DFT results

WC gives CuAl (P2/m) (on the lattice of AgAl) a N(E) within ~0.2 eV of E_F of 0.393 states/eV per atom.
LDA gives Ti2Cd (I4/mmm) a N(E) within ~0.2 eV of E_F of 0.637 states/eV per atom and a Fermi-surface average of v_F of 2.957 10⁵ m/s.
MS2 predicts that full-Heusler ScAu2Al has a N(E) within ~0.2 eV of E_F of 0.426 states/eV per atom and a Fermi-surface average of v_F of 7.339 10⁵ m/s.
LDA+SOC predicts that beta-Sn (I41/amd, tetragonal) has a N(E) within ~0.2 eV of E_F of 0.467 states/eV per atom and a Fermi-surface average of v_F of 12.43 10⁵ m/s.
MS2 predicts that CaNi2P2 (I4/mmm, tetragonal) has a N(E) within ~0.2 eV of E_F of 0.413 states/eV per atom.
PBEsol predicts that α-MoB2 (P6/mmm, hexagonal) (pressurized to 20 GPa) has a N(E) within ~0.2 eV of E_F of 0.452 states/eV per atom, a Fermi-surface average of v_F of 6.947 10⁵ m/s, a G_VRH of 199.3 GPa, a Hill Young's modulus E_H of 512.6 GPa, a second-order elastic constant C11 of 725.0 GPa and a second-order elastic constant C12 of 190.6 GPa. Measurements on MoB2 (phase not stated) at ambient pressure find a Young's modulus of 569 GPa.
rVV10 gives NbW7 (Im-3m) a N(E) within ~0.2 eV of E_F of 0.440 states/eV per atom.
PBEsol gives RuNi (R-3m) a N(E) within ~0.2 eV of E_F of 1.313 states/eV per atom, a Fermi-surface average of v_F of 3.711 10⁵ m/s, an isotropically averaged Drude plasma energy of 7.551 eV, an ab-plane unscreened plasma frequency of 7.953 eV, a c-axis Drude plasma frequency of 6.676 eV and a (ρλ)_avg over directions of 4.598 10⁻¹⁶ Ω m².
r²SCAN predicts that Li (Fm-3m, cubic) has a N(E) within ~0.2 eV of E_F of 0.458 states/eV per atom, a Fermi-surface average of v_F of 8.790 10⁵ m/s, an isotropically averaged Drude plasma energy of 6.890 eV and a (ρλ)_avg over directions of 9.645 10⁻¹⁶ Ω m². As measured, Li (Im-3m) has a plasma energy of 6.4 eV (by fitting optical data).
PBEsol gives alpha-Ta ((001) in-plane biaxial strain of -0.75%) a N(E) within ~0.2 eV of E_F of 1.298 states/eV per atom, a Fermi-surface average of v_F of 6.155 10⁵ m/s, an isotropically averaged Drude plasma energy of 9.145 eV, an ab-plane unscreened plasma frequency of 9.215 eV, a c-axis Drude plasma frequency of 9.005 eV and a (ρλ)_avg over directions of 4.111 10⁻¹⁶ Ω m². In the lab, unstrained Ta (Im-3m) shows a plasma energy of 6.2 eV and a plasma energy of 7.2 eV (295 K, Drude fit).
PBEsol predicts that BaPbO3 (R3m, rhombohedral) has a N(E) within ~0.2 eV of E_F of 0.123 states/eV per atom.
PBEsol predicts that CaSn (Cmcm, orthorhombic) has a N(E) within ~0.2 eV of E_F of 0.502 states/eV per atom, a Fermi-surface average of v_F of 4.210 10⁵ m/s, an isotropically averaged Drude plasma energy of 3.075 eV and a (ρλ)_avg over directions of 25.77 10⁻¹⁶ Ω m².
SCAN predicts that hexagonal TaB2 has a N(E) within ~0.2 eV of E_F of 0.324 states/eV per atom and a Fermi-surface average of v_F of 9.185 10⁵ m/s.
AM05+SOC predicts that B2 MgLa (ε = +2% along [001], all other strain components zero) has a N(E) within ~0.2 eV of E_F of 1.024 states/eV per atom and a Fermi-surface average of v_F of 3.535 10⁵ m/s.
PBEsol gives A15 Mo3Si (Pm-3n) a N(E) within ~0.2 eV of E_F of 0.490 states/eV per atom.
PBE gives L12 ScAl3 (+2.4% biaxial strain in (111), no Poisson relaxation) a N(E) within ~0.2 eV of E_F of 0.362 states/eV per atom, a Fermi-surface average of v_F of 6.582 10⁵ m/s, a strain-induced change in total energy of 12.37 meV/atom and a mean in-plane stress (negative in compression) of 4.492 GPa.
r²SCAN predicts that L10 AuCu (P4/mmm, tetragonal) (pressurized to 12 GPa) has a N(E) within ~0.2 eV of E_F of 0.283 states/eV per atom and a Fermi-surface average of v_F of 11.68 10⁵ m/s.
r²SCAN gives VTiSi4 (F222, orthorhombic) a N(E) within ~0.2 eV of E_F of 0.311 states/eV per atom, a G_VRH of 135.7 GPa, a Hill Young's modulus E_H of 319.9 GPa, an isotropically averaged Drude plasma energy of 3.905 eV, a (ρλ)_avg over directions of 18.93 10⁻¹⁶ Ω m² and a Voigt-Reuss-Hill Poisson ratio ν_VRH of 0.179.
PBE predicts that D022 TaAl3 has a N(E) within ~0.2 eV of E_F of 0.155 states/eV per atom and a Fermi-surface average of v_F of 3.501 10⁵ m/s.
PBEsol predicts that Mo2NbCN2 (P3m1, trigonal) (fixed Ta2NbCN2 cell) has a N(E) within ~0.2 eV of E_F of 0.335 states/eV per atom, an isotropically averaged Drude plasma energy of 3.710 eV, an ab-plane unscreened plasma frequency of 4.136 eV, a c-axis Drude plasma frequency of 2.662 eV, a (ρλ)_avg over directions of 14.98 10⁻¹⁶ Ω m² and a ρ_0λ within the basal plane of 12.70 10⁻¹⁶ Ω m².
r²SCAN gives NbMoN2 (P63/mmc, hexagonal) a N(E) within ~0.2 eV of E_F of 0.274 states/eV per atom.
r²SCAN predicts that RuNiSi2 (P4/mmm, tetragonal) has a N(E) within ~0.2 eV of E_F of 0.300 states/eV per atom and a Fermi-surface average of v_F of 5.063 10⁵ m/s.
PBEsol gives Nb2MoCN2 (P-6m2, hexagonal) a N(E) within ~0.2 eV of E_F of 0.309 states/eV per atom, a G_VRH of 200.9 GPa, a Hill Young's modulus E_H of 501.8 GPa, a second-order elastic constant C11 of 571.1 GPa, a second-order elastic constant C12 of 230.2 GPa and a second-order elastic constant C13 of 162.6 GPa.
LDA gives B2 TiRu (Pm-3m, cubic) a N(E) within ~0.2 eV of E_F of 0.270 states/eV per atom, a Fermi-surface average of v_F of 6.885 10⁵ m/s, an isotropically averaged Drude plasma energy of 5.036 eV and a (ρλ)_avg over directions of 14.13 10⁻¹⁶ Ω m².